First-principles data

We ran v2-sregTM on Co1 Mn1 Sn2 in P6/mmm, No. 191 (↑↑↓ spin order) and found that its largest spin moment on one atom is 2.529 μB.
We ran r2SCAN on Co1 Fe2 Pt3 in Cmmm, No. 65 (pressure: 5 GPa) and found that its longest distance from Pt to its first shell of neighbours is 2.697 Å and its change in volume is -2.117 %.
We ran LAK on Ga5N3PAs in R3m (remark: doubtful) and found that its density of states within about 0.2 eV of the Fermi level is 0.046 states/eV per atom.
When O6 Si2 Ti1 in C2, No. 5 (applied [001]–[010] shear of +3.6%) is calculated with rSCAN (remark: doubtful), the mean electron effective mass is 6.72 m_e.
When TiMo5Ge2 in P-4m2 is calculated with TPSS, the density of states within about 0.2 eV of the Fermi level is 0.471 states/eV per atom.
We ran r2SCAN on SnSeO5 in C2/c (at 3 GPa) and found that its calculated band gap is 2.59 eV.
When In1 La1 Zn2 in Cmcm, No. 63 is calculated with r2SCAN, the calculated band gap is 0.00 eV.
We ran HSE06+D3 on C1 S2 in P42/mnm, No. 136 (biaxially strained by +2.25% in the (001) plane) (remark: without LO-TO splitting) and found that its highest zone-center phonon frequency is 1555 cm-1. As measured, unstrained C1 S2 (Cmce) has a highest zone-centre phonon of 1530 cm⁻¹ (ATR infrared).
When Li4Sr4Bi3Sb in I4mm is calculated with r2SCAN, the calculated smallest direct gap is 1.047 eV.
We ran SevenNet-0 (machine-learned potential) on K2ZnSnSe4 in I-42m and found that its bulk modulus is 18 GPa.
When δ-VPO5 (ε_[001] = +2%, uniaxial) is calculated with PBEsol, the hole mass (harmonic mean over directions) is 4.314 m_e, the energy relative to the unstrained cell is 2.691 meV/atom and the uniaxial stress, positive in tension is 3.357 GPa.
When Ca5 Cd5 Li1 Sn1 in Imm2, No. 44 is calculated with HSE06, the calculated band gap is 0.00 eV.
When Au7Ni2 in P-31m (-1% uniaxial strain along [1-100]) is calculated with PBEsol, the calculated band gap is 0.00 eV.
When Ag1 Ni1 Pd6 in P4/mmm, No. 123 (ε_[001] = +1%, uniaxial) is calculated with WC (remark: doubtful), the net magnetic moment is 0.17 μB/atom.
We ran r2SCAN on Fe1 V6 W1 in Amm2, No. 38 (biaxially strained by -0.5% in the (001) plane) and found that its volume is 13.0 Å³/atom.
When Cr1 Fe4 Pt18 V1 in I4/mmm, No. 139 (ε_biax = -2.4% in the (001) plane, all other strains zero) is calculated with PBEsol (remark: not the ground state), the net magnetic moment is 0.87 μB/atom.
When pyrochlore Ca2Ta2O7 (biaxially strained by -1% in the (001) plane) is calculated with HSE06, the mean electron effective mass is 0.68 m_e.
We ran MACE-MPA-0 (machine-learned potential) on Au8 W1 in I4/mmm, No. 139 (remark: doubtful: it relaxed to a cell whose proportions differ from the given one's by over 8%) and found that its lowest optical phonon at the zone centre (negative if imaginary) is 51.12 cm⁻¹.
We ran PBEsol on Ag4 Br1 Cl2 I1 in Ama2, No. 40 and found that its volume is 28.2 Å³/atom.
We ran HSE06 on Cu7 Pb1 in I4/mmm, No. 139 (remark: doubtful: it relaxed to a cell whose proportions differ from the given one's by over 8%) and found that its lowest optical phonon at the zone centre (negative if imaginary) is 59.90 cm⁻¹.
We ran r2SCAN on Co2 In1 Ni1 in P4/mmm, No. 123 (remark: without LO-TO splitting) and found that its highest zone-center phonon frequency is 258 cm-1.
We ran DD-r2SCANH on C6H4Br2O2S in Pc, No. 7 (biaxially strained by +2% in the (001) plane) and found that its calculated band gap is 5.65 eV.
We ran vdW-DF-C09 on S1 Se3 Sn2 in Pmm2, No. 25 and found that its calculated band gap is 0.00 eV.
We ran optPBE-vdW on Ga1 In1 Se2 in P4/mmm, No. 123 and found that its formation energy is -0.42 eV/atom.